DFT results

Crystal & Symmetry & System & Method & Remark & Atomic volume [Å³/atom] & expt. \\
\hline
MgZn2O3 & Cm & Cm order with 39% unlike pairs & DFT (LDA) & - & 11.4 & - \\
rhombohedral magnesium zinc oxide Mg$_3$Zn$_2$O$_5$ & R-3m & - & DFT-PBEsol & - & 9.5 & - \\
tetragonal BaNi$_2$GeSn & I4mm & +2% uniaxial strain along [110] & PET-OMat-S (machine-learned potential) & - & 22.2 & - \\
rhombohedral TiNb$_4$C$_2$N$_3$ & R-3m & at 2.5 GPa & DFT-PBEsol & - & 10.5 & - \\
cubic barium chloride & Fm-3m & +1.5% uniaxial strain along [001] & MACE-MPA-0 (machine-learned potential) & - & 34.4 & unstrained BaCl2 (Fm-3m): volume 32.95 Å³/atom (diffraction) \\
GaAlP2 & R3m & at 1.5 GPa & DFT-PBEsol & - & 19.9 & - \\
tetragonal titanium tantalum nitride TiTaN$_2$ & P4/mmm & - & PET-OMAD-S (machine-learned potential) & - & 9.9 & - \\
hexagonal tantalum niobium phosphide TaNbP$_2$ & P-6m2 & - & PET-OMAD-S (machine-learned potential) & - & 15.5 & - \\
rhombohedral lithium gallium fluoride LiGaF$_4$ & R-3m & - & SevenNet-0 (machine-learned potential) & - & 10.2 & - \\
rhombohedral Al$_2$NP & R3m & -0.5% uniaxial strain along [1-100] & DFT-PBEsol & - & 14.9 & - \\
monoclinic NbW$_3$S$_3$Se$_5$ & Cm & -1% uniaxial strain along [001] & GFN1-xTB (tight binding) & - & 17.7 & - \\
rhombohedral AlB$_3$N$_4$ & R3m & at 3 GPa & DFT-PBE & - & 7.0 & - \\
orthorhombic zirconium titanate & Pmmn & - & rigid-ion Morse (force field) & - & 11.4 & - \\
rhombohedral calcium zinc oxide CaZn$_3$O$_4$ & R3m & - & DFT (r2SCAN) & - & 13.1 & - \\
orthorhombic CaCdAsBr & Pmm2 & - & DFT-PBE & - & 36.5 & - \\
orthorhombic Cd$_4$SSe$_2$Te & Pmm2 & +2% uniaxial strain along [010] & PET-OMAD-S (machine-learned potential) & - & 28.8 & - \\
trigonal Ti$_2$S$_3$Se & P3m1 & - & GFN1-xTB (tight binding) & doubtful: it relaxed to a cell whose proportions differ from the given one's by over 8% & 17.5 & - \\
monoclinic Al$_4$NPAs$_2$ & Cm & -1.5% biaxial strain in the (001) plane & MACE-MPA-0 (machine-learned potential) & - & 18.5 & - \\
orthorhombic intermetallic NiAl$_7$ & Cmmm & - & DFT-PBE & - & 15.5 & - \\
PtCuAl & I4mm & at 9 GPa & PET-OMat-S (machine-learned potential) & - & 13.1 & - \\
InScPI & P4mm & - & rev-vdW-DF2 & - & 30.0 & - \\
HfNbCr2Mo4 & P4/mmm & -1% uniaxial strain along [001] & DFT (r2SCAN) & - & 15.2 & - \\
fcc cobalt & - & +0.75% uniaxial strain along [111] & MEAM (force field) & - & 11.1 & unstrained Co (Fm-3m): volume 11.13 Å³/atom (diffraction) \\
monoclinic Ge$_9$SnSi$_2$ & Cm & +3% uniaxial strain along [010] & optB88-vdW & - & 25.0 & - \\